Calculated properties

In experiments on Gd2ZnTiO6 (P21/c), the band gap is 3.8 eV (powder, diffuse reflectance). According to hybrid DFT (HSE06), double perovskite Gd2ZnTiO6 has a computed band gap of 4.80 eV.
At the r²SCAN+rVV10 level, chromatite (calcium chromate(VI)) shows a computed band gap of 2.57 eV.
As measured, SbSiTe3 (R-3) has a band gap of 0.6 eV (powder, optical absorption edge). At the evGW0 level, SbSiTe3 (R-3) shows a computed band gap of 1.27 eV.
As measured, Mg2SiO4 (Pnma) has an optical gap of 7.5 eV (forsterite, single crystal, onset of absorption, possibly excitonic, band gap may be higher, optical transmission). According to hybrid DFT (HSE06), olivine dimagnesium silicate has a computed band gap of 6.70 eV.
As measured, TiB (Pnma) has a band gap of 0 eV (a metal, no gap). According to DFT (r2SCAN), B27-titanium monoboride has a computed band gap of 0.00 eV.
At the evGW0 level, Ba2MgAsP (Cmc21) shows a computed band gap of 1.97 eV.
According to hybrid DFT (HSE06), LaTaN3 (P21/c) has a computed band gap of 1.43 eV.
At the DFT (r2SCAN) level, MnNi3Ge2 (P2_1/m) shows a computed band gap of 0.00 eV.